First-principles data

## barium titanium sulfide (Cc), gap: own, wavelength: 589, thickness: 500
r2SCAN results
calculated height of the onset of absorption above the band gap: 0.37 eV
calculated Kane energy of the transition across the least direct gap: 0.01 eV
refractive index at 589 nm: 3.27
birefringence at 589 nm: 0.977
measured: BaTiS3 (P63/mmc): refractive index 2.61 (in the basal plane, polarised FTIR with ellipsometry); BaTiS3 (P63cm): size of the birefringence 0.8 (at 4000 nm, polarised FTIR reflectance with ellipsometry)

## RuBaF₅ (P2₁2₁2₁), gap: HSE06, wavelength: 589, thickness: 500
an independent-particle absorption spectrum (r²SCAN, shifted to HSE06's gap) results
calculated height of the onset of absorption above the band gap: 0.09 eV
refractive index at 589 nm: 1.78
birefringence at 589 nm: 0.112

## C₂₆H₂₂O₂N₆S₁₆ (P-1), gap: HSE06, wavelength: 589, thickness: 500
an independent-particle absorption spectrum (r²SCAN, shifted to HSE06's gap) results
calculated height of the onset of absorption above the band gap: 1.86 eV
refractive index at 589 nm: 2.05
birefringence at 589 nm: 0.646